Calculated properties

Within MACE-MPA-0 (machine-learned potential), Ruddlesden-Popper Sr2TiO4 [I4/mmm] (at 4 GPa) is found to have an atomic volume of 13.6 Å³ per atom. When Sr2TiO4 (I4/mmm) at ambient pressure is measured, the volume is 13.58 Å³/atom (diffraction). orthorhombic In₇NP₆ [Imm2] was studied in GGA-PBEsol, where its lattice parameter a equals 4.063 Å, its lattice parameter b equals 28.61 Å, its lattice parameter c equals 5.716 Å, its density equals 5.017 g/cc, its ⟨d_NN⟩ equals 2.435 Å and its shortest In nearest-neighbour distance equals 2.189 Å. tetragonal CuPtTi₂ [P4/mmm] was studied in LDA, where its density of states N(E) averaged over approximately E_F ± 0.2 eV equals 1.278 states/eV per atom. Within GGA-PBE, a nanosheet of InTaPCl (under an in-plane biaxial strain of -1.5%) is found to have a theoretical VBM–CBM gap of 0.00 eV. hexagonal ReNbS₂Te₂ [P6̄m2] was studied in r²SCAN+rVV10, where its density of states N(E) averaged over approximately E_F ± 0.2 eV equals 0.982 states/eV per atom. Within GGA-PBEsol, tetragonal Co₆PtFe [P4/mmm] is found to have a formation enthalpy of 0.01 eV per atom. Within BLYP, Sc3AlN4 [P4/mmm] is found to have an atomic volume of 11.2 Å³ per atom. hexagonal Au₅Ba [P6/mmm] was studied in PET-OMAD-S (machine-learned potential), where its atomic volume equals 21.4 Å³ per atom. When it is measured, the volume is 21.23 Å³/atom (diffraction). trigonal Ga₂CS [P3m1] was studied in GW (G0W0@PBE), where its theoretical VBM–CBM gap equals 1.88 eV. Within GGA-PBE, orthorhombic Pd₂Pt₃Fe [Pmmm] (same cell size and shape as FePt₃Ni₂) (remark: doubtful: the average over energy may be far from the value at the Fermi level itself, and can even change the other way) is found to have a density of states N(E) averaged over approximately E_F ± 0.4 eV of 1.103 states/eV per atom and a spin polarization near the Fermi level of -8.41 %. Within GW (G0W0@PBE), zinc-blende boron monophosphide (+3% strain along [111], no Poisson relaxation) is found to have a theoretical minimum direct energy gap of 3.803 eV. In the lab, BP (F-43m) shows a smallest direct gap of 4.25 eV (film, photo- and electroreflectance). orthorhombic GaCuNaS₃ [Imm2] was studied in r²SCAN (remark: doubtful: it includes the strain energy of another functional's geometry), where its formation enthalpy equals -0.41 eV per atom. Within r²SCAN+rVV10, tetragonal Pb₂SSe [P4/mmm] (remark: doubtful: it includes the strain energy of another functional's geometry) is found to have a formation enthalpy of -0.70 eV per atom. rhombohedral AlIn₃P₂Sb₂ [R3m] (uniaxial strain ε = +1% along [112̄0]) was studied in r²SCAN (remark: doubtful: the gap is so narrow that the bands may be crossed or inverted), where its theoretical minimum direct energy gap equals 0.027 eV. orthorhombic GaIn₄Sb₅ [Imm2] (uniaxial strain ε = +1.2% along [001]) was studied in GGA-PBE, where its atomic volume equals 35.3 Å³ per atom. monoclinic Mo₄S₅Te₃ [Pm] (uniaxial strain ε = +2% along [010]) was studied in PET-MAD-S 1.6+D3(BJ) (machine-learned potential), where its atomic volume equals 20.9 Å³ per atom. tetragonal W₄N₃ [I4/mmm] (at a pressure of 4 GPa) was studied in GGA-PBEsol, where its atomic volume equals 10.8 Å³ per atom. Within HSE, hexagonal tungsten(IV) sulfide [P6₃/mmc] (at a pressure of 1 GPa) is found to have a theoretical minimum direct energy gap of 2.369 eV. When WS2 (P63/mmc) at ambient pressure is measured, the smallest direct gap is 2.0 eV (300 K, A exciton transition energy, exciton binding not added). Within LDA, rhombohedral WSTe [R3m] (at a pressure of 2 GPa) is found to have a hole effective mass m_h* harmonically averaged over directions of 0.741 m_0. Within PBEsol+D3, tetragonal beryllium monoxide [P4₂/mnm] (-1% isotropic strain within the (001) plane) is found to have an E_strained − E_unstrained of 1.855 meV atom⁻¹ and a ⟨σ_∥⟩ (tension positive) of -3.917 GPa. MgGd2Ge2 [P4/mbm] (+0.5% biaxial strain in the (100) plane) was studied in GGA-PBEsol, where its theoretical VBM–CBM gap equals 0.00 eV. trigonal tantalum heminitride [P3̄m1] was studied in RPBE, where its atomic volume equals 13.8 Å³ per atom. monoclinic Hf₈C₃N₃ [C2/m] (-2% isotropic strain within the (001) plane) was studied in GGA-PBEsol, where its atomic volume equals 13.1 Å³ per atom. trigonal MoWS₄ [P3̄m1] (-3% isotropic strain within the (0001) plane) was studied in CHGNet 0.3.0+D3(BJ) (machine-learned potential), where its E_strained − E_unstrained equals 23.73 meV atom⁻¹ and its ⟨σ_∥⟩ (tension positive) equals -7.226 GPa. hexagonal CrMoS₄ [P6̄m2] was studied in PBE+D3(BJ), where its formation enthalpy equals -0.91 eV per atom. tetragonal B₂AsN [P4̄m2] was studied in GGA-PBE, where its theoretical VBM–CBM gap equals 0.00 eV. Within GGA-PBE, hexagonal Be₃AlPBi₂ [P6̄m2] (at a pressure of 2 GPa) is found to have an atomic volume of 19.5 Å³ per atom. BaTiO3 [Amm2] (-1% biaxial strain in the (010) plane) was studied in HSE, where its theoretical minimum direct energy gap equals 3.961 eV. In experiments on unstrained BaTiO3 (P4mm), the smallest direct gap is 3.05 eV (298 K, optical absorption). A nanosheet of TiZrPtS₆ (under an in-plane biaxial strain of +1.5%) was studied in GFN1-xTB (tight binding) (remark: doubtful), where its m_e* equals 3.69 m_0. Within GGA-PBEsol, trigonal zinc silicon nitride [P3m1] (+1.5% isotropic strain within the (0001) plane) is found to have a lattice strain perpendicular to the (0001) planes of -0.670 %. Within GGA-PBE, tetragonal Sn₄FeLi [I4/mcm] is found to have a lattice parameter a of 6.583 Å and a lattice parameter c of 11.52 Å. monoclinic Al₆Pt₆W [Cm] (-2% isotropic strain within the (001) plane) was studied in GGA-PBEsol, where its density of states N(E) averaged over approximately E_F ± 0.4 eV equals 0.421 states/eV per atom, its E_strained − E_unstrained equals 8.756 meV atom⁻¹ and its ⟨σ_∥⟩ (tension positive) equals -2.999 GPa.